{"compound": "α-NiMoO4", "space_group": "C2/m", "lab value": "ordered moment = 1.62 μB (for Ni, 1.5 K, neutron powder diffraction)", "method": "r2SCAN+rVV10", "largest single-site spin moment (m_max) [μ_B]": 1.659}
{"compound": "tetragonal EuZnSbF", "space_group": "P4/nmm", "system": "(1 0 1)-oriented surface, 7.7 Å film", "method": "HSE12", "largest single-site spin moment (m_max) [μ_B]": 6.888}